- Sc2Pd3Al(10-10) surface (space group P-3m1), 3.9 Å thick layer: r2SCAN average nearest-neighbour interatomic distance 2.569 angstrom, film thickness measured between the outermost atomic centers 2.859 angstrom, shortest interatomic distance 2.485 angstrom
- Ba2Bi3SbO8 (space group Cm): rev-vdW-DF2 (remark: doubtful) conduction-band effective mass 1.64 m0
- Sr4Ag4Te3SBr4 (space group I4mm): PET-OMAD-S (machine-learned potential) formation energy per atom -1.25 eV/atom
- Ti3Cu2Al (space group P4/mmm): OFR2 mean density of states in a window of roughly ±0.4 eV centred on E_F 1.051 states/eV per atom
- TiNb2Mo5 (space group I4/mmm), Ta-for-Ti substitution (Ta_Ti), substitution level 1/4: r²SCAN+SOC mean density of states in a window of roughly ±0.4 eV centred on E_F 0.704 states/eV per atom
- InAlBSb3 (space group Cm): r2SCAN average bond length from In to its 4 closest atoms 2.758 angstrom
- Sc5Hf3N8 (space group R-3m), P-for-N substitution (P_N) (next to 3 Hf and 3 Sc), substitution level 1/16: PBEsol mean density of states in a window of roughly ±0.4 eV centred on E_F 0.197 states/eV per atom
- Co4Si5 (space group P21/m), Ir-for-Co substitution (Ir_Co) (site 2 of 4), substitution level 1/16: r2SCAN substitution energy E_sub -0.86 eV
- Sr4NiS6 (space group R-3c): HSE06 conduction-band effective mass 0.61 m0
- Hg2NiTeO6 (space group R-3), neutral Te-on-Hg antisite (Te_Hg), 40 atoms per supercell: r2SCAN (remark: not the ground state) net μ_spin per cell 8 μ_B, largest on-site spin moment 1.694 μ_B
- HfZrTi2S8 (space group C2/m), sheet, 1-layer slab: rVV10 VBM depth below vacuum 6.27 eV
- CdCoC2O6 (space group R-3), neutral vacant O site (Vac_O), 40 atoms per supercell: PBEsol calculated energy gap between occupied and unoccupied states 0.135 eV
- USeTe(110) surface (space group Pnma), 3.7 Å thick layer: PBEsol work function φ 4.69 eV
- alpha-SnSe: r²SCAN+rVV10 unit cell dimension a 11.63 angstrom, lattice parameter b 4.137 angstrom, c lattice constant 4.535 angstrom, ρ 6.017 g/cm3, average nearest-neighbour interatomic distance 2.750 angstrom, average bond length from Sn to its 3 closest atoms 2.772 angstrom; vs experiment: a = 11.48, b = 4.15, c = 4.43 Å (orthorhombic Pnma layered, ceramic, 300 K, Pnma setting, XRD, on the paper's own axes), density = 6.179 g/cm³ (orthorhombic, 300 K)
- PdNi4AlP (space group P4/mmm): PBEsol mean density of states in a window of roughly ±0.4 eV centred on E_F 0.298 states/eV per atom
- Ti4NbGa3 (space group I4/mcm): PBEsol lowest q = 0 optical phonon frequency ν_opt (minus sign if imaginary) 93.87 cm-1